V<sub>2</sub>NbTaO<sub>10</sub> in P4 / DFT (PBE) (remark: doubtful: it includes the strain energy of another functional's geometry) / ΔE<sub>f</sub>: -2.52 eV per atom
demicheleite-(Cl) (bismuth sulfochloride) in Pnma / PBE+D3 / volume: 26.5 Å³/atom; vs expt.: volume = 25.33 Å³/atom (diffraction)
ScBa2NbO6 in P4/mmm, +3% biaxial strain in the (001) plane / PET-MAD-S 1.6 (machine-learned potential) / volume: 14.6 Å³/atom
InSc<sub>2</sub>N<sub>3</sub> in P-3m1 / DFT (PBE) (remark: doubtful) / linear birefringence (e-ray index minus o-ray index): -0.049
Li<sub>6</sub>CS in P-6m2 / DFT (PBE) / density of states within about 0.2 eV of the Fermi energy: 0.105 states/eV per atom
theta-alumina, -2.4% uniaxial strain parallel to [001] / rigid-ion Morse (force field) / strain-induced change in total energy: 3.922 meV per atom / σ (uniaxial, tension positive): -5.960 GPa
Ni2GeSi in Pmc21, -2.4% biaxial strain in the (001) plane / DFT (PBEsol) / unit-cell parameter a: 3.345 angstrom / b lattice parameter: 5.493 angstrom / c-axis lattice parameter: 5.340 angstrom / D<sub>calc</sub>: 7.380 g/cm³ / mean nearest-neighbour distance: 2.292 angstrom / shortest Ni–neighbor distance in the first coordination shell: 2.268 angstrom
RuPtIr2Si4 in Pm / SevenNet-l3i5 (machine-learned potential) / lowest optical phonon frequency at Γ (imaginary shown as negative): 59.87 1/cm
GeSi<sub>2</sub>N<sub>4</sub> in Cc, (001) in-plane biaxial strain of -2.25%, no out-of-plane cell relaxation / DFT-LDA / theoretical minimum direct band gap: 3.776 eV
Nb<sub>2</sub>Zr<sub>2</sub>HfO<sub>10</sub> in R-3m, -2% isotropic strain within the (0001) plane / DFT (PBE) / out-of-plane strain ε<sub>⊥</sub> for the (0001) orientation: 2.766 %
Al2InGaO6 in P-3m1, +0.8% biaxial strain in the (0001) plane / DFT (PBE) / strain-induced change in total energy: 1.406 meV per atom / average in-plane normal stress (+ tensile, − compressive): 2.891 GPa
Mn<sub>3</sub>K<sub>2</sub>CsF<sub>9</sub> in P6<sub>3</sub>/mmc / PBE+U / unit-cell parameter a: 6.170 angstrom / c-axis lattice parameter: 15.15 angstrom
Sn<sub>2</sub>GeSi<sub>5</sub> in Cm, -1% uniaxial strain parallel to [100] / MACE-MPA-0 (machine-learned potential) / volume: 24.1 Å³/atom
In2GaAl2Sb5 in Cm, -4.5% biaxial strain in the (001) plane / HSE06@PBE / theoretical energy band gap: 0.71 eV
MnAuSb in I-4m2 / SevenNet-0 (machine-learned potential) (remark: doubtful) / Hill shear modulus: 1.82 GPa / aggregate Young's modulus Y (VRH): 5.41 GPa / ν<sub>VRH</sub>: 0.488 / polycrystalline longitudinal elastic wave velocity v<sub>l</sub>: 2.939 km s⁻¹ / polycrystalline transverse sound velocity: 0.445 km s⁻¹ / θ<sub>D</sub> from the mean sound velocity: 53.64 K
Cd2GaNbO6 in P4/mmm / DFT (PBEsol) / ΔE<sub>f</sub>: -1.67 eV per atom
Mg<sub>3</sub>HgS<sub>2</sub>Se<sub>2</sub> in P3m1 / hybrid DFT (HSE06) / theoretical minimum direct band gap: 2.198 eV
monoclinic lithium zirconate, +0.5% isotropic strain within the (001) plane / DFT (PBE) / strain-induced change in total energy: 0.310 meV per atom / average in-plane normal stress (+ tensile, − compressive): 1.023 GPa
NaCl-type thallium iodide, -0.5% isotropic strain within the (001) plane / DFT (r2SCAN) / theoretical minimum direct band gap: 2.539 eV; vs expt.: unstrained TlI (Cmcm): band gap = 2.79 eV
Ga<sub>4</sub>Se<sub>3</sub>S, 2D slab, +1% in-plane biaxial strain / DFT (PBEsol) / effective mass of electrons: 0.18 m_0
RbCsFCl in P4mm / DFT (r2SCAN) / theoretical minimum direct band gap: 5.386 eV
TaTiC<sub>2</sub> in Imma / DFT (PBEsol) / theoretical energy band gap: 0.00 eV
AlGaSb<sub>2</sub> in P-4m2 / PET-MAD-S 1.6 (machine-learned potential) / volume: 29.2 Å³/atom
PtHf<sub>4</sub>S<sub>8</sub>TeSe, 2D slab, +0.75% in-plane biaxial strain / DFT (PBE) / ionization energy: 5.18 eV
zinc oxide in R-3m, lattice fixed to that of NiO / PW91 / theoretical energy band gap: 1.53 eV; vs expt.: unstrained ZnO (P63mc): band gap = 3.2 eV (bulk)
gamma-TiAl in P4/mmm, -2% uniaxial strain along [100] / EAM (force field) (remark: without LO-TO splitting) / highest Γ-point phonon frequency: 414 1/cm
CaSr<sub>2</sub>O<sub>3</sub> in P-3m1, +2.4% isotropic strain within the (0001) plane / DFT (PBE) / lowest optical phonon frequency at Γ (imaginary shown as negative): 89.89 1/cm / ε<sub>∞</sub> (isotropic average): 3.813 / direction-averaged n(0): 1.953 / linear birefringence (e-ray index minus o-ray index): -0.016
TaSTe, 2D slab, +1% in-plane biaxial strain / DFT (PBE) / density of states within about 0.2 eV of the Fermi energy: 0.771 states/eV per atom / strain-induced change in total energy: 1.831 meV per atom / average in-plane stress σ<sub>2D</sub> (+ tensile, − compressive): 0.901 N/m
Cd<sub>4</sub>S<sub>3</sub>Se in P3m1 / Stillinger-Weber (force field) / volume: 25.5 Å³/atom
AlInO<sub>3</sub> in I4/mcm / revPBE / effective mass of electrons: 0.21 m_0
NbTaAs<sub>2</sub> in Imm2, +1% isotropic strain within the (001) plane / optB88-vdW / strain-induced change in total energy: 3.306 meV per atom / average in-plane normal stress (+ tensile, − compressive): 2.953 GPa
L12 lanthanum tristannide, +1.5% uniaxial strain parallel to [001] / DFT (r2SCAN) / volume: 27.7 Å³/atom; vs expt.: unstrained LaSn3 (Pm-3m): volume = 27.17 Å³/atom (diffraction)